{"compound": "tetragonal CoIrSi2Sr2", "space_group": "P-4m2, #115", "system": "iridium-site ruthenium, 1 of 4 replaced", "method": "HSE12s", "density of states within about 0.4 eV of the Fermi level [states/eV per atom]": 0.439}
{"compound": "rhombohedral As3Bi4", "space_group": "R-3m, #166", "system": "neutral carbon in an interstitial position, supercell of 28 atoms", "method": "GGA-PBEsol", "density of states within about 0.4 eV of the Fermi level [states/eV per atom]": 0.471}
{"compound": "tetragonal Ag2KSbSe4", "space_group": "I-42m, #121", "system": "neutral vacant silver site, supercell of 32 atoms", "method": "HSE", "remark": "doubtful: the result may have an error that comes from the set-up or the analysis", "calculated widest gap near the Fermi level [eV]": 0.944}
{"compound": "tetragonal BaCu2P2", "space_group": "P4/nmm, #129", "system": "(100) slab, film thickness 8.5 Å", "method": "r²SCAN", "work function [eV]": 3.89}
{"compound": "SrCuMnGe2", "space_group": "I-4m2", "system": "(100) surface, 4.2 Å film", "method": "GGA-PBEsol", "surface energy [J/m2]": 1.16}
{"compound": "Co3Ag2Cu2", "space_group": "I4mm", "system": "(100) surface, 6.6 Å film", "method": "r²SCAN", "work function [eV]": 4.33}
{"compound": "epsilon-InSe", "space_group": "P-6m2", "system": "Ta substituting for Se (site 2 of 2), 1 in 16", "method": "rVV10", "remark": "doubtful: the moment doesn't fit the electron count, so bands are partly filled on this k-mesh", "net spin moment of the cell [μB]": 0.778, "largest spin moment on one atom [μB]": 0.120}
{"compound": "monoclinic Ga4In5Zn", "space_group": "C2/m, #12", "method": "HSE", "remark": "doubtful", "density of states within about 0.2 eV of the Fermi level [states/eV per atom]": 0.334}
{"compound": "orthorhombic B3C5U4", "space_group": "Pmm2, #25", "method": "r2SCAN+SOC", "density of states within about 0.4 eV of the Fermi level [states/eV per atom]": 1.293}
{"compound": "HfFeIrGa", "space_group": "F-43m", "method": "PET-OMat-S (machine-learned potential)", "longitudinal speed of sound in a polycrystal [km/s]": 4.702, "transverse speed of sound in a polycrystal [km/s]": 2.511, "elastic Debye temperature [K]": 340.0}
{"compound": "galena (PbS)", "space_group": "Fm-3m, #225", "method": "MACE-MPA-0 (machine-learned potential)", "volume [Å³/atom]": 27.3, "experiment": "volume = 26.15 Å³/atom (diffraction)"}
{"compound": "tetragonal Ta4TiW5", "space_group": "P4/mmm, #123", "system": "(110) slab, film thickness 6.8 Å", "method": "r²SCAN", "density of states within about 0.2 eV of the Fermi level [states/eV per atom]": 0.965}
{"compound": "trigonal I7Nb3Te", "space_group": "P3m1, #156", "system": "2D sheet, 1 monolayer", "method": "rev-vdW-DF2", "remark": "doubtful", "ionization potential [eV]": 4.83}
{"compound": "tetragonal As2CuYb", "space_group": "P4/nmm, #129", "method": "HSEsol", "density of states within about 0.2 eV of the Fermi level [states/eV per atom]": 0.453}
{"compound": "tetragonal FK3O4Se", "space_group": "I4/mcm, #140", "system": "fluorine-site chlorine, 1 of 4 replaced", "method": "r²SCAN", "lattice constant a [Å]": 7.493, "lattice constant c [Å]": 11.41, "mean distance from the doped site to its 6 nearest neighbours [Å]": 2.986, "change in volume per atom [%]": 5.744}
{"compound": "tetragonal ordered Mg0.5Hg0.5SiP2", "space_group": "I-4, #82", "method": "GGA-PBEsol", "volume [Å³/atom]": 20.8}